Calculated properties

| crystal | space group | case | functional | remark | result | experimental value |
|---|---|---|---|---|---|---|
| WMoSe2Te2 | P3m1 | -2.4% uniaxial strain along [1-100] | MACE-MPA-0+D3(BJ) (machine-learned potential) | without LO-TO splitting | maximum zone-center phonon frequency (no LO-TO splitting) 312 1/cm | - |
| trigonal Ir₂Pd₂GeSi | P3m1 | at the lattice parameters of Ir₂Ni₂GeSi | DFT (PBE) | - | theoretical bandgap 0.00 eV | - |
| trigonal Ta₂CoCuSn₂ | P3m1 | - | DFT (PBE) | doubtful: it includes the strain energy of another functional's geometry | formation enthalpy 0.06 eV/atom | - |
| tetragonal BaCaTi₂O₆ | P4/mmm | at the lattice parameters of BaSrTi₂O₆ | DFT (PBEsol) | - | mean distance to the closest neighbouring atom 2.111 Å; average distance from the Ca site to its 12 nearest neighbors 2.736 Å | - |
| rhombohedral C | R3̄m | +1% uniaxial strain parallel to [112̄0] | GFN1-xTB (tight binding) | without LO-TO splitting | maximum zone-center phonon frequency (no LO-TO splitting) 1491 1/cm | unstrained C (diamond, Fd-3m): highest zone-centre phonon 1332 cm⁻¹ (single crystal, Raman) |
| CuAl2-type Cr₂B | - | - | revTPSS | doubtful: it includes the strain energy of another functional's geometry | formation enthalpy -0.40 eV/atom | - |
| Al2CS | P3m1 | - | SCAN | - | CBM effective mass 0.39 m_e | - |
| hexagonal LaYH₆O₆ | P6̄ | biaxial ε∥ = +2.4%, (0001) plane | r2SCAN meta-GGA | - | directionally averaged hole effective mass (harmonic mean) 1.104 m_e; E_strain 3.002 meV/atom; half-trace of the in-plane stress tensor (compression negative) 2.465 GPa | - |
| hexagonal Y₂MnFeO₆ | P6̄m2 | at 16 GPa | HSE06 hybrid DFT | not the ground state | max. atomic spin moment ms 3.774 μB | - |
| monoclinic HfTi₂VO₈ | Cm | - | r2SCAN meta-GGA | doubtful | directionally averaged hole effective mass (harmonic mean) 5.623 m_e | - |
| tetragonal Ru₂PtNi | P4/mmm | - | DFT (PBEsol) | - | elastic tensor component C13 240.4 GPa; elastic tensor component C33 420.3 GPa; elastic tensor component C44 195.0 GPa; Poisson's ratio from the Hill-averaged bulk and shear moduli 0.298; longitudinal sound speed in the polycrystalline material 5.813 km/s; transverse wave speed cT in a polycrystalline solid 3.118 km/s | - |
| tetragonal HfNbO₄ | I4₁/a | - | LAK | doubtful: it includes the strain energy of another functional's geometry | formation enthalpy -3.25 eV/atom | - |
| Nb2WCrN4 | Amm2 | -1% biaxial strain in the (001) plane | PET-OMat-S (machine-learned potential) | - | E_strain 4.273 meV/atom; half-trace of the in-plane stress tensor (compression negative) -6.867 GPa | - |
| monoclinic ScGa₂AlN₄ | Pm | - | PET-OMAD-S+D3(BJ) (machine-learned potential) | - | lowest optical phonon frequency at Γ (imaginary shown as negative) 137.0 1/cm | - |
| Ni4InGaAl2 | Pmmm | - | PET-OMat-S (machine-learned potential) | - | K0 141 GPa | - |
| tetragonal LuSiGeNbO₈ | I4̄m2 | at 8 GPa | r2SCAN meta-GGA | without LO-TO splitting | maximum zone-center phonon frequency (no LO-TO splitting) 1086 1/cm | - |
| hexagonal Pd₄SiGe | P6̄m2 | - | DFT (PBEsol) | - | formation enthalpy -0.50 eV/atom | - |
| tetragonal FeCoO₂ | P4/mmm | - | PET-OMat-S (machine-learned potential) | not the ground state | V/N 10.3 Å³/atom | - |
| tetragonal SnNbGe₂ | P4̄m2 | - | RPBE | - | electronic density of states near the Fermi level (within about 0.2 eV) 0.800 states/eV per atom; mean Fermi speed 3.335 10⁵ m/s; isotropic shear modulus μ (Hill approximation) 6.25 GPa; E_VRH 18.03 GPa; elastic tensor component C11 59.18 GPa; elastic tensor component C12 47.33 GPa | - |
| tetragonal NbAs | I4₁md | biaxial ε∥ = -3%, (100) plane | HSE03 | - | theoretical bandgap 0.00 eV | unstrained NbAs (I41md): band gap 0 eV (metallic, no gap) |
| orthorhombic SiO₂ | Imma | - | r2SCAN meta-GGA | - | CBM effective mass 0.63 m_e | SiO2 (amorphous): electron mass 0.5 m_e (film, tunnelling effective mass, thermally grown thin oxide, Fowler-Nordheim tunnelling) |
| Mg5ZnSe6 | C2/m | - | DFT (PBEsol) | - | isotropic shear modulus μ (Hill approximation) 42.54 GPa; E_VRH 105.5 GPa; Poisson's ratio from the Hill-averaged bulk and shear moduli 0.240; longitudinal sound speed in the polycrystalline material 5.207 km/s; transverse wave speed cT in a polycrystalline solid 3.045 km/s | - |
| In₃GaSe₃S | - | 2D sheet, ε_biax = -2.4% in plane | revPBE+D3(BJ) | - | CBM effective mass 0.23 m_e | - |
| MoP | P-6m2 | +3.6% biaxial strain in the (0001) plane | DFT (PBEsol) | - | V/N 14.8 Å³/atom | unstrained MoP (P-6m2): volume 14.35 Å³/atom (diffraction) |
| hexagonal WReTe₄ | P6̄m2 | at 1.5 GPa | r2SCAN+rVV10 | - | V/N 25.2 Å³/atom | - |
| YCo2Si2 | I4/mmm | on the lattice of YCo2Ge2 | RPBE | - | electronic density of states near the Fermi level (within about 0.2 eV) 0.588 states/eV per atom | - |
| NbS₂ | - | 2D sheet | PET-OMat-S (machine-learned potential) | - | in-plane ⟨Y2D⟩ 72.96 N/m | - |
| tetragonal RbNaHI | P4mm | uniaxial [001] strain of +2%, laterally clamped | GW (G0W0 from LDA) | - | theoretical bandgap 5.30 eV | - |
| trigonal Mo₂Se₃Te | P3m1 | - | PBE+D3(BJ) | - | formation enthalpy -0.56 eV/atom | - |
| cubic Mg₃ZnO₄ | Pm3̄m | at 10 GPa | DFT (PBEsol) | - | lattice parameter along the a axis 4.154 Å; volumetric mass density 4.688 g/cm3; mean distance to the closest neighbouring atom 2.077 Å; smallest first-neighbour distance of oxygen 2.077 Å; longest O bond length in the first coordination shell 2.077 Å; change in cell volume -5.189 % | - |
| trigonal HfV₄S₅Se₅ | P3m1 | - | optB86b-vdW | - | magnetic moment per atom 0.10 Bohr magnetons per atom | - |
| rhombohedral Ru₃NiSi₈ | R3̄m | - | PET-OMat-S (machine-learned potential) | - | isotropic shear modulus μ (Hill approximation) 28.43 GPa; E_VRH 80.42 GPa; elastic tensor component C11 180.4 GPa; elastic tensor component C12 132.4 GPa; elastic tensor component C13 142.0 GPa; elastic tensor component C33 239.2 GPa | - |